Task: estimate the DFT (LDA) result for the Sc-Zr-Ru-Au compound ScZrRuAu (P4mm) (cell parameters taken from ScZrRuRh) (remark: doubtful).
Answer: mean Fermi velocity 4.141 10⁵ m/s

Q: What does DFT-HSE06 give for the Sc-Au-Zn-Ga compound Sc2Au4ZnGa (P4/mmm) (remark: doubtful: it includes the strain energy of another functional's geometry)?
A: The formation energy is -0.6 eV/atom.

Q: What does DFT-r2SCAN give for the barium copper arsenide BaCuAs2 (Cmcm) (-1.5% (001) biaxial strain)?
A: The volume is 22 Å³/atom.

Q: What does DFT-PBEsol give for B2 Mg1 S3 Se1 (Cm) (+2.25% (100) biaxial strain, out-of-plane dimension fixed)?
A: The lowest optical phonon at the zone centre (negative if imaginary) is 75.38 cm⁻¹.

Q: What does DFT-PBEsol give for ordered Mg0.4Hg0.2Zn0.4Se (R3m) (uniaxial strain ε = +3% along [11-20])?
A: The lowest optical phonon at the zone centre (negative if imaginary) is 20.02 cm⁻¹.

Task: estimate the PET-OMAD-S+D3(BJ) (machine-learned potential) result for TiSi2C3 (P3m1) (remark: without LO-TO splitting).
Answer: highest zone-center phonon frequency 878 cm-1

Task: estimate the DFT-r2SCAN result for ordered Ba0.5Ca0.5SnTe2 (P2/m).
Answer: volume 36 Å³/atom

Task: estimate the SevenNet-l3i5 (machine-learned potential) result for TiSiO4 (I-4).
Answer: lowest optical phonon at the zone centre (negative if imaginary) 28.74 cm⁻¹

Task: estimate the DFT-r2SCAN result for Ge1 Si5 (P21).
Answer: mean electronic relative permittivity 19.77 and long-wavelength refractive index (mean over directions) 4.447

Task: estimate the PET-OMAD-S (machine-learned potential) result for the tantalum tungsten titanium carbide TaWTi2C4 (R3m).
Answer: bulk modulus 278 GPa

Task: estimate the DFT-PBEsol result for the barium lanthanum ruthenium oxide Ba2LaRuO6 (R-3) (uniaxial strain ε = +2% along [0001]) (remark: not the ground state).
Answer: net magnetic moment 0.3 μB/atom

Q: What does DFT (LDA) give for C1 Hf3 N2 (Immm)?
A: The density of states within about 0.2 eV of the Fermi level is 0.261 states/eV per atom.

Q: What does DFT (LDA) give for ordered Ga0.5Al0.5P0.25Sb0.75 (R3m)?
A: The volume is 26 Å³/atom.

Task: estimate the AFQMC result for the sodium gold carbide NaAuC2 (C2/m).
Answer: cohesive energy 4.719 eV/atom

Task: estimate the AM05 result for the strontium niobium selenide SrNb2Se6 (C2/m).
Answer: theoretical band gap 0.6 eV

Q: What does GAM give for B1 Br2 Cd2 O3 Rb1 (R32) (remark: doubtful: it includes the strain energy of another functional's geometry)?
A: The formation energy is -1.5 eV/atom.

Task: estimate the MACE-MPA-0 (machine-learned potential) result for the Zr-Pt-Cu compound Zr6PtCu (Pm-3) (remark: without LO-TO splitting).
Answer: highest zone-center phonon frequency 181 cm-1

Task: estimate the WC result for the yttrium carbide Y2C (P-3m1).
Answer: theoretical band gap 0.0 eV
In experiments on Y2C (R-3m), the band gap is 0 eV (metallic, no gap).

Q: What does DFT-PBEsol give for the Ti-Ni-Ga compound TiNiGa (P-62m) (-1% (10-10) biaxial strain)?
A: The volume is 13 Å³/atom.
When unstrained TiNiGa (P-62m) is measured, the volume is 14.08 Å³/atom (diffraction).

Q: What does LAK give for the cesium scandium telluride CsScTe2 (R-3m)?
A: The hole mass (harmonic mean over directions) is 0.339 m_e.

Task: estimate the SevenNet-l3i5 (machine-learned potential) result for the hafnium vanadium phosphide Hf3VP4 (P3m1).
Answer: bulk modulus 139 GPa

Task: estimate the DFT-HSE06 result for ordered In0.25Al0.75P0.25Sb0.75 (R3m) (remark: without LO-TO splitting).
Answer: highest zone-center phonon frequency 363 cm-1

Task: estimate the DFT-PBEsol result for the copper gallium bromide CuGaBr4 (I-4).
Answer: mean electron effective mass 0.38 m_e

Task: estimate the DFT-HSE06 result for ordered BaPdSi1.5Ge1.5 (C2).
Answer: formation energy -0.6 eV/atom

Task: estimate the DFT-HSE06 result for CsK2Ag2H5 (C2/m) (remark: doubtful).
Answer: theoretical smallest direct gap 1.471 eV

Q: What does OFR2 give for the palladium platinum antimonide PdPtSb2 (P-3m1)?
A: The density of states within about 0.4 eV of the Fermi level is 0.487 states/eV per atom.

Q: What does DFT-r2SCAN give for the Re-Ag compound ReAg8 (I4/mmm)?
A: The formation energy is 0.4 eV/atom.

Task: estimate the optB88-vdW result for As1 Cl6 K2 Tl1 (R3) (-0.8% (11-20) biaxial strain).
Answer: volume 31 Å³/atom

Q: What does DFT-PBEsol give for Al3 Co1 Ir1 Ni1 Zr3 (P-6)?
A: The volume is 16 Å³/atom.

Task: estimate the PET-OMAD-S (machine-learned potential) result for Al1 As1 P1 Tl1 (R3m).
Answer: volume 25 Å³/atom

Task: estimate the DFT-PBEsol result for chalcopyrite AgAlTe2 (remark: without LO-TO splitting).
Answer: highest zone-center phonon frequency 312 cm-1

Q: What does PET-OMAD-S (machine-learned potential) give for ordered In0.5Al0.25Ga0.25As0.5Sb0.5 (Pm)?
A: The lowest optical phonon at the zone centre (negative if imaginary) is 40.98 cm⁻¹.